Calculated properties

Al3GaP4 (Cm), +3.6% uniaxial strain along [010]
functional: GGA-PBEsol
energy difference ΔE with respect to the unstrained lattice: 9.777 meV/atom
longitudinal stress in uniaxial tension (+) or compression (−): 4.247 GPa

barium monoferrite (BaFe2S4)
functional: r2SCAN meta-GGA
volume per atom: 23 Å³/atom

L12 MnNi3 (Pm-3m, no. 221)
functional: GGA-PBEsol
lowest optical phonon frequency at Γ (imaginary shown as negative): 221.3 cm-1

HfTi2VO8 (hafnium titanium vanadium oxide) (P2, no. 3), +0.8% (010) biaxial strain
functional: WC
maximum local spin moment: 0.916 μB

LaNi4Cu intermetallic (P-6m2, no. 187), ε_[0001] = +1.5%, uniaxial
functional: CHGNet 0.3.0 (machine-learned potential)
volume per atom: 15 Å³/atom

GaAl2N3 (Cmc21), -2.4% biaxial strain in the (001) plane
functional: GGA-PBEsol
lowest optical phonon frequency at Γ (imaginary shown as negative): 132.0 cm-1
relative permittivity ε_r (electronic contribution, averaged over directions): 4.896

cubic indium phosphide (F-43m, no. 216), [110], [001] shear strain component = +2.4%
functional: GFN1-xTB (tight binding)
remark: without LO-TO splitting
highest Γ-point phonon frequency: 335 cm-1
experiment: unstrained InP (zinc blende, F-43m): highest zone-centre phonon = 305 cm⁻¹ (single crystal, 300 K, Raman scattering)

Ba2CuS3 (barium copper sulfide) (P-6, no. 174), at p = 6 GPa
functional: GGA-PBE
remark: doubtful: the average over energy may be far from the value at the Fermi level itself, and can even change the other way
density of states within about 0.2 eV of the Fermi energy: 0.700 states/eV per atom
spin polarisation near the Fermi level: -26.14 %

Tl4HfSnF12 (P-3m1)
functional: HSEsol
theoretical direct gap E_g,dir: 5.349 eV

Na2GeO3 (Cmc21), +2.25% biaxial strain in the (001) plane, other dimensions held
functional: GGA-PBE
reciprocal of the direction-averaged inverse hole effective mass: 3.468 m_0
energy difference ΔE with respect to the unstrained lattice: 5.374 meV/atom
average in-plane stress (σ_xx + σ_yy)/2 (tensile > 0): 2.712 GPa

Ga2NBr (P3m1)
functional: GGA-PBE
remark: doubtful: it includes the strain energy of another functional's geometry
ΔH_f: -0.2 eV atom⁻¹

Li2BiNbO6 (lithium bismuth niobium oxide) (R3, no. 146)
functional: GGA-PBEsol
volume per atom: 11 Å³/atom

Ti2Pt2SSe7 (P3m1, no. 156), [1-100], [11-20] shear strain component = +5.4%
functional: PBE+D3(BJ)
nearest-neighbor distance averaged over all atoms: 2.498 Å
minimum distance from S to its nearest neighbors: 2.433 Å
maximum first-shell bond length around sulfur: 2.470 Å

Ga (gallium) (I-43d, no. 220)
functional: r2SCAN meta-GGA
length of lattice vector a: 5.979 Å
crystal density: 6.500 g/cm^3
nearest-neighbor distance averaged over all atoms: 2.796 Å
minimum distance from Ga to its nearest neighbors: 2.796 Å
maximum first-shell bond length around gallium: 2.796 Å
experiment: Ga (orthorhombic, Cmce): density = 5.9 g/cm³ (293 K)

Pb2In2O5 (lead indium oxide) (Ima2, no. 46)
functional: HSE06 hybrid DFT
theoretical bandgap: 2.4 eV

InAlPAs (Pmm2, no. 25)
functional: GGA-PBE
crystal density: 4.149 g/cm^3
nearest-neighbor distance averaged over all atoms: 2.476 Å
length of lattice vector a: 4.106 Å
cell parameter along the b axis: 4.134 Å
unit cell dimension c: 5.840 Å
average distance from the As site to its 4 nearest neighbors: 2.557 Å

Ge2Si3 (Imm2, no. 44), ε_[001] = +0.5%, uniaxial
functional: r2SCAN meta-GGA
reciprocal of the direction-averaged inverse hole effective mass: 0.174 m_0
energy difference ΔE with respect to the unstrained lattice: 0.187 meV/atom
longitudinal stress in uniaxial tension (+) or compression (−): 0.645 GPa

Ge2InSbTe5 (P3m1, no. 156), ε_[1-100] = +0.8%, uniaxial
functional: r2SCAN+rVV10
average lateral strain: -0.284 %

Ca2MnP2O9 (C2/c, no. 15)
functional: r2SCAN meta-GGA
theoretical k-mesh bandgap (can be wider than the actual bandgap, values under 0.1 eV given as 0): 0.82 eV

L12 Ni3Pt (Pm-3m, no. 221), +2.25% (001) biaxial strain
functional: GGA-PBE
crystal density: 12.41 g/cm^3
nearest-neighbor distance averaged over all atoms: 2.580 Å
minimum distance from Ni to its nearest neighbors: 2.580 Å
maximum first-shell bond length around nickel: 2.642 Å
lattice strain Δd/d_0 of the (001) planes: -2.631 %

K2TaNbO6 (potassium tantalum niobium oxide) (P4/mmm, no. 123)
functional: GGA-PBE
volume per atom: 13 Å³/atom

TiPt2PdSi4 (titanium platinum palladium silicide) (Pm, no. 6), -1.5% (001) biaxial strain
functional: PET-OMat-S (machine-learned potential)
energy difference ΔE with respect to the unstrained lattice: 4.512 meV/atom
average in-plane stress (σ_xx + σ_yy)/2 (tensile > 0): -3.157 GPa

RuCoAl2 intermetallic (Fm-3m, no. 225)
functional: GGA-PBEsol
mean carrier speed at the Fermi energy: 4.582 10⁵ m/s

Hg2BrI (I4mm), +2% biaxial strain in the (110) plane
functional: GGA-PBEsol
volume per atom: 33 Å³/atom

Pb2HfTiO6 (lead hafnium titanium oxide) (Fm-3m, no. 225), ε_[110] = +2.4%, uniaxial
functional: r2SCAN meta-GGA
remark: doubtful
reciprocal of the direction-averaged inverse hole effective mass: 0.475 m_0

AgTlTe (silver thallium telluride) (Pnma, no. 62), +0.8% (001) biaxial strain
functional: GGA-PBE
energy difference ΔE with respect to the unstrained lattice: 0.328 meV/atom
average in-plane stress (σ_xx + σ_yy)/2 (tensile > 0): 0.231 GPa

Mg3Al4 intermetallic (C2/m, no. 12), -1% (001) biaxial strain
functional: GGA-PBE
DOS at the Fermi level: 0.362 states/eV per atom

SnGeBi4Te8 (C2/m), -1.5% biaxial strain in the (001) plane
functional: MACE-MPA-0 (machine-learned potential)
volume per atom: 32 Å³/atom

HfTi3O8 (hafnium titanium oxide) (Cm, no. 8), +2% (100) biaxial strain
functional: GGA-PBE
reciprocal of the direction-averaged inverse hole effective mass: 1.341 m_0

LaPb3 (Pm-3m)
functional: AM05
remark: doubtful
density of states within about 0.2 eV of the Fermi energy: 0.673 states/eV per atom
mean carrier speed at the Fermi energy: 5.171 10⁵ m/s

AuMgPb8 (C222)
functional: MACE-MPA-0 (machine-learned potential)
volume per atom: 31 Å³/atom

thortveitite-type indium disilicate
functional: PBE+D3(BJ)
effective mass of electrons: 0.34 m_0